Simulation summary

rev-vdW-DF2 gives a sulfur-for-chlorine substitution (site 1 of 3) in Zr2BrCl5 [Amm2, #38] (substitution level 1/20) a density of states within about 0.4 eV of the Fermi level of 0.309 states/eV per atom. DFT-r2SCAN gives a (101) film of Mg2Y3Sc (about 14 Å thick ({301} on the underlying tetragonal axes), with Li for the outermost Mg) a density of states within about 0.2 eV of the Fermi level of 1.326 states/eV per atom. HSEsol predicts that Pb8Se5STe2 [F222, #22] (remark: doubtful: it includes the strain energy of another functional's geometry) has an energy of mixing from Pb4Se3Te and Pb4S3Te in the Fmmm structure of 3.800 meV/atom. PBEsol+D3 predicts that the (11-20) surface of InAlSb2 [R3m] (6.7 Å film) has an electron affinity of 4.52 eV. SCAN predicts that CsKSSe [P3m1] has a mean electron mass of 0.44 m_e. B1WC predicts that a neutral C vacancy (2-fold site) in H8CdC4N6S4 [P-1] (46-atom cell) has a calculated widest gap near the Fermi level of 2.396 eV, a calculated gap between filled and empty levels of 2.396 eV, a net spin moment of the cell of 2 μB and a largest spin moment on one atom of 0.680 μB. N12-SX gives gadolinium orthoniobate [I41/amd, #141] a calculated band gap of 5.60 eV. Measurements on GdNbO4 (monoclinic fergusonite, C2/c) find a band gap of 4.93 eV (powder, UV-vis diffuse reflectance). DFT-PBEsol gives an arsenic-for-silicon substitution in LaGa2Si2 [P-3m1, #164] (substitution level 1/18) a substitution energy of -0.63 eV. r2SCAN+D3(BJ) predicts that Sb substituting for Pt (site 1 of 2) in TiPt3Te8 [P-3m1] (1 in 12) has a lattice constant a of 3.996 Å, a lattice constant c of 22.75 Å, a mean distance from the doped site to its 6 nearest neighbours of 2.926 Å and a change in volume per atom of 2.014 %. DFT-HSE06 predicts that Ba2ZrMnO6 [Fm-3m, #225] (remark: not the ground state) has a net moment of 0.30 μB/atom. DFT-r2SCAN predicts that a barium-for-yttrium substitution in AlB2-type yttrium diboride [P6/mmm, #191] (substitution level 1/8) has a lattice constant a of 3.314 Å, a lattice constant c of 3.979 Å, a mean distance from the doped site to its 12 nearest neighbours of 2.868 Å and a change in volume per atom of 3.834 %. PET-OMat-S (machine-learned potential) gives Cu2NiGeO5 [C2/m, #12] a bulk modulus of 107 GPa. SevenNet-l3i5 (machine-learned potential) gives a neutral nitrogen interstitial defect in Pd12CuSn6 [R-3, #148] (38-site supercell, all Δμ = 0 relative to the elemental phases) a defect formation energy of 1.67 eV. DFT-r2SCAN predicts that a freestanding sheet of molybdenum dioxydichloride has an electron affinity of 5.86 eV. DFT (LDA) gives the (001) surface of ZrCoGe [P4/nmm, #129] (12.8 Å thick film) (remark: doubtful: it includes the strain energy of another functional's geometry) a surface energy of 1.66 J/m2. DFT-HSE06 gives the (110) surface of SrSiAs2 [I-42d, #122] (10.1 Å thick film) a surface energy of 0.53 J/m2. SevenNet-l3i5 (machine-learned potential) predicts that a neutral nickel-on-zirconium antisite (next to 5 As, 1 Ni and 4 Pd) in Zr3Pd3NiAs4 [Pm, #6] (33-site supercell, all Δμ = 0 relative to the elemental phases) has a defect formation energy of 2.53 eV. AM05 gives the (110) surface of La2Fe2P2N [C2/m] (6.9 Å film) (remark: doubtful: it includes the strain energy of another functional's geometry) a surface energy of 1.61 J/m2. DFT-HSE06 gives the (11-20) surface of HfZrSbAs [P-6m2, #187] (3.9 Å thick film) a calculated band gap of 0.00 eV. PET-OMat-S (machine-learned potential) predicts that a cadmium-for-bismuth substitution in Zr6BiSb [Pm-3, #200] (substitution level 1/4) has a substitution energy of 0.55 eV. DFT-r2SCAN gives Rh substituting for Al in MnAl [Pm-3m] (1 in 16) a density of states within about 0.4 eV of the Fermi level of 0.513 states/eV per atom, a spin polarisation near the Fermi level of -34.08 % and a largest spin moment on one atom of 3.545 μB. r2SCAN+D3(BJ) predicts that an iodine-for-sulfur substitution (site 4 of 4) in bismuth disulfide [C2/m, #12] (substitution level 1/24) has a net spin moment of the cell of 1 μB and a largest spin moment on one atom of 0.509 μB. OFR2 gives a hafnium-for-copper substitution in SrCu2O3 [Cmmm, #65] (substitution level 1/12) a density of states within about 0.4 eV of the Fermi level of 0.304 states/eV per atom. DFT-PBEsol predicts that the (100) surface of CaLa2ThN4 [I4/mmm] (12.8 Å film) has an ionization energy of 2.81 eV.